DFT results

| Crystal | Space group | Case | experiment | Method | ΔEf [eV atom⁻¹] |
|---|---|---|---|---|---|
| Cu₃KS₂ | C2/m, monoclinic | - | - | DFT (r2SCAN) | -0.57 |
| cubic K2LiAlF6 | Fm-3m | - | - | PBE0 | -3.35 |
| MgNiO₇P₂ | C2, monoclinic | - | - | r2SCAN+U | -2.48 |
| Cl₄Cs₃GdI₂ | C2/c, monoclinic | - | - | DFT-PBE | -1.99 |
| CrAsS4 | P2/c | - | - | DFT-PBE | -0.31 |
| ORb₂ | P-3m1, trigonal | - | ORb2 (antifluorite, Fm-3m): formation enthalpy -330 kJ/mol (298 K) | r2SCAN+rVV10 | -1.06 |
| RbPdCl3 | Pm-3m | - | - | r2SCAN+rVV10 | -1.41 |
| Cs3Tl3Bi2 | Cmcm | - | - | DFT-PBE | -0.29 |
| Sr3CoON2 | P4/mmm | - | - | DFT (r2SCAN) | -1.33 |
| AlLiS₄Zn₂ | I-4, tetragonal | - | - | DFT (r2SCAN) | -1.22 |
| Ba₃NiSb₆ | C2/m, monoclinic | - | - | DFT (r2SCAN) | -0.71 |
| FeNiP | F-43m, cubic | NM calculation | - | DFT (r2SCAN) | -0.36 |
| BInY₃ | Pm-3m, cubic | - | - | DFT-PBE | -0.32 |
| CrF₃O₃W | P1, triclinic | - | - | r2SCAN+U | -2.51 |
| U3Cu4Ge4 | Immm | - | - | DFT (r2SCAN) | -0.37 |
| Ni2ZnGaGe | P3m1 | - | - | DFT (r2SCAN) | -0.31 |
| Na3BO3 | P63/m | - | - | DFT (r2SCAN) | -2.11 |
| NOP | C2, monoclinic | - | NOP (alloy, I-42d): formation enthalpy -371.7 kJ/mol (298 K, high-temperature solution calorimetry in sodium molybdate melt) | r2SCAN+rVV10 | -1.28 |
| TiOsSi | P63/mmc | - | - | DFT-PBE | -0.54 |
| HSb₃Sr₅ | P6₃/mcm, hexagonal | - | - | DFT-PBE | -0.99 |
| HgTe₄Tl₂ | I-42d, tetragonal | - | - | r2SCAN+rVV10 | -0.08 |
| AlGaNi₃ | R-3m, rhombohedral | - | - | DFT (r2SCAN) | -0.44 |
| Sr(OH)₂·H₂O | Pmc2₁, orthorhombic | - | formation enthalpy -302.3 kcal/mol for Sr(OH)2(H2O), or -1.639 eV/atom (298 K) | r2SCAN+rVV10 | -1.68 |
| NaCu4Se4 | P63/mmc | - | - | DFT (r2SCAN) | -0.38 |
| Ru₂Ta₃Y | P4/mmm, tetragonal | - | - | DFT (r2SCAN) | -0.34 |
| BrClZr | R3m, rhombohedral | - | - | r2SCAN+rVV10 | -1.77 |
| RbBa2Ta3O10 | Amm2 | - | - | DFT (r2SCAN) | -3.15 |
| AsNaNi | P4/nmm, tetragonal | - | - | DFT (r2SCAN) | -0.43 |
| KFe₃O₆·2H₂O | P1, triclinic | - | - | r2SCAN+U | -1.34 |
| BrFrI | I4/mmm, tetragonal | - | - | DFT (r2SCAN) | -1.33 |
| MoO₅Se | Cc, monoclinic | - | - | r2SCAN+U | -1.39 |
| C₆Cs₂FeMnN₆ | Fm-3m, cubic | - | - | r2SCAN+rVV10 | -0.29 |